Computed values

PtSSe (#12), under biaxial strain of -0.8% in the (001) plane / LDA / computed energy band gap 0.00 eV
B2 AlPd (#221), under biaxial strain of +1% in the (110) plane / MACE-MPA-0 (machine-learned potential) (remark: without LO-TO splitting) / ω_max(Γ) 214 cm-1
GeSn2S3Se3 (P3m1) / PET-OMAD-S (machine-learned potential) (remark: doubtful: it includes the strain energy of another functional's geometry) / E_form -0.32 eV/atom
NiPdPtFe (#47), uniaxial strain ε = -2% along [001] / optB86b-vdW / total magnetic moment per atom 1.15 μB per atom
V2Gd5B7 (#65) / PBE+U / volume per atom 16.8 Å^3/atom
ordered NiSi0.25Ge0.75 (#6) / r2SCAN / shortest Ni nearest-neighbour distance 2.259 Å / distance from Ni to its farthest first-shell neighbor 2.841 Å
ordered AlAs0.75P0.25 (#215) / PET-OMat-S+D3(BJ) (machine-learned potential) (remark: without LO-TO splitting) / ω_max(Γ) 404 cm-1
TiHf2N2 (#160) / SevenNet-0 (machine-learned potential) / E_form -1.50 eV/atom
ZnCdCu2O4 (#8) / PBE / volumetric mass density 5.867 g/cm3 / average nearest-neighbour interatomic distance 1.995 Å / a 12.18 Å / cell length b 3.335 Å / unit-cell edge length c 5.713 Å / cell angle beta (conventional cell) 115.9 deg
Ba2S3 (#109), +4.5% strain along [001], no Poisson relaxation / PBEsol / average nearest-neighbour interatomic distance 2.673 Å / shortest S nearest-neighbour distance 2.105 Å / distance from S to its farthest first-shell neighbor 3.375 Å
TaAs2 (#180) / PET-OMat-S (machine-learned potential) (remark: without LO-TO splitting) / ω_max(Γ) 207 cm-1 [observed: TaAs2 (monoclinic, C2/m): highest zone-centre phonon 286.3 cm⁻¹ (single crystal, 10 K, polarized Raman scattering)]
MoSeTe (#186) / PBE+D2 / volume per atom 22.8 Å^3/atom
Ni3RuGeSi3 (#6) / PBEsol / mean Ru-site bond distance (CN = 10) 2.563 Å
Ni2CuSn (Fm-3m) / PBE / volume per atom 13.5 Å^3/atom [observed: volume 13.05 Å³/atom (diffraction)]
AlIn3B2P6 (#8) / PBE+D3(BJ) (remark: doubtful) / effective mass of electrons 0.35 mₑ
BaTiO3 (Pm-3m), on the lattice of BaTaO3 / BLYP / polycrystalline Poisson's ratio ν (Hill average) 0.209 / polycrystalline longitudinal elastic wave velocity vl 6.267 km s⁻¹ / S-wave velocity of the polycrystalline material 3.801 km s⁻¹ / elastic-constant Debye temperature TD 512.8 K [observed: unstrained BaTiO3 (P4mm): Poisson's ratio 0.34 (296 K), longitudinal speed of sound 5.47 km/s (ceramic, poled, along poling axis), transverse speed of sound 3160 m/s, or 3.16 km/s (298 K, poled ceramic, constant D (piezoelectrically stiffened))]
In4AlSb5 (Cm) / LAK (remark: doubtful: it includes the strain energy of another functional's geometry) / E_form -0.29 eV/atom
gray selenium (Se), under biaxial strain of +2% in the (0001) plane / PBE+D3(BJ) (remark: doubtful) / relative permittivity εr (electronic contribution, averaged over directions) 18.18 / mean long-wavelength refractive index 4.264 [observed: unstrained Se (P3121): electronic permittivity 10.6 (along c, crystalline, infrared); unstrained Se (trigonal, P3121): refractive index 2.78 (at 10000 nm, in the basal plane, 300 K, constant from 9 to 23 um)]
h-WO3 (#191) / PET-OMAD-S (machine-learned potential) / polycrystalline shear modulus in the Voigt-Reuss-Hill approximation 111.2 GPa / VRH-averaged elastic modulus E 275.7 GPa / C11 370.6 GPa / C12 86.05 GPa / C13 30.89 GPa / C33 567.8 GPa
hexagonal La2O3 (#164), uniaxial strain ε = +2% along [0001] / PBE+D3(BJ) (remark: doubtful) / directional harmonic mean hole mass ⟨1/mh*⟩⁻¹ 1.838 mₑ
NbHf4N5 (#139) / LAK (remark: doubtful) / DOS near EF (about ±0.2 eV) 0.329 states/eV per atom
TaN (P-62m) / PBE / Fermi-level density of states 0.091 states/eV per atom
Al8Co2TaTi (#44), under biaxial strain of +3% in the (001) plane / PBEsol / a 4.172 Å / cell length b 7.041 Å / unit-cell edge length c 12.07 Å / volumetric mass density 5.270 g/cm3 / average nearest-neighbour interatomic distance 2.621 Å / shortest Ti nearest-neighbour distance 2.666 Å
SnGeSeTe (#31), uniaxial strain ε = -1% along [001] / optB88-vdW / volume per atom 30.1 Å^3/atom